DFT results

cubic BaSnO3 in Pm-3m, started as Amm2
functional: MACE-MPA-0 (machine-learned potential)
enthalpy of formation: -2.3 eV/atom

SnSi4CGe4 in R3m, No. 160
functional: MS2
enthalpy of formation: 0.3 eV/atom

WTeO6 in Pmma, No. 51
functional: rev-vdW-DF2
enthalpy of formation: -1.4 eV/atom

BaCaHf2O6 in Amm2, No. 38
functional: SevenNet-0 (machine-learned potential)
enthalpy of formation: -3.4 eV/atom

K2AgTaS4 in Fddd, No. 70
functional: PBE
enthalpy of formation: -1.1 eV/atom

CuAl4 in I4/mmm, No. 139
functional: PET-OMat-S (machine-learned potential)
enthalpy of formation: -0.1 eV/atom

TaMoGe2Si2 in Cm, No. 8
functional: rSCAN
remark: doubtful: it includes the strain energy of another functional's geometry
enthalpy of formation: -0.2 eV/atom

CuO in P42/mmc
functional: PBE
enthalpy of formation: -0.6 eV/atom
measured: CuO (monoclinic, C2/c): formation enthalpy -155.2 kJ/mol (298 K)

Mo3SSe2Te3, 2D slab
functional: rev-vdW-DF2
enthalpy of formation: -0.3 eV/atom

CdHg2Zn3Te6 in Cm, No. 8
functional: PBEsol
enthalpy of formation: -0.3 eV/atom

WZrS3Se, 2D slab
functional: LDA
remark: doubtful: it includes the strain energy of another functional's geometry
enthalpy of formation: -1.0 eV/atom

Cu3CTe in Pmmm
functional: PET-OMAD-S (machine-learned potential)
enthalpy of formation: 0.5 eV/atom

MoS2 (molybdenum disulfide), 2D slab
functional: PBE
enthalpy of formation: -0.9 eV/atom

HfTiO4 (hafnium titanate) in Pmn2_1, No. 31
functional: PBE
enthalpy of formation: -3.2 eV/atom
measured: HfTiO4 (orthorhombic alpha-PbO2 type, disordered, Pbcn): formation enthalpy -2034 kJ/mol (powder, 298 K, oxide-melt solution calorimetry with tabulated oxide enthalpies)

Ta3GeO8 in I-42m, No. 121
functional: PBE
remark: doubtful: it includes the strain energy of another functional's geometry
enthalpy of formation: -2.3 eV/atom

Ag3Ga4 in Amm2, No. 38
functional: PBE
enthalpy of formation: 0.0 eV/atom

In4GaSb5 in Imm2, No. 44
functional: r²SCAN
remark: doubtful: it includes the strain energy of another functional's geometry
enthalpy of formation: -0.2 eV/atom

Pb2Ga2Te5 in Cm, No. 8
functional: PBEsol
enthalpy of formation: -0.2 eV/atom

Cu2SnPAs in P4mm
functional: PBE
enthalpy of formation: 0.1 eV/atom

ScGeBi3S7 in P3m1
functional: r²SCAN+rVV10
enthalpy of formation: -0.8 eV/atom

MgSnO2 in P4/nmm, No. 129
functional: SevenNet-l3i5 (machine-learned potential)
remark: doubtful: it includes the strain energy of another functional's geometry
enthalpy of formation: -1.8 eV/atom

InSe (indium monoselenide) in Pnnm, No. 58, initial space group P21/c
functional: MACE-MPA-0 (machine-learned potential)
remark: doubtful: it relaxed to a cell whose proportions differ from the given one's by over 8%
enthalpy of formation: -0.5 eV/atom
measured: InSe (phase not stated): formation enthalpy -118 kJ/mol (298.15 K)

Ta3NiSi4 in Pm, No. 6
functional: PW91
remark: doubtful: it includes the strain energy of another functional's geometry
enthalpy of formation: -0.3 eV/atom

HfTi2O6 in C2, No. 5
functional: PBE
enthalpy of formation: -3.1 eV/atom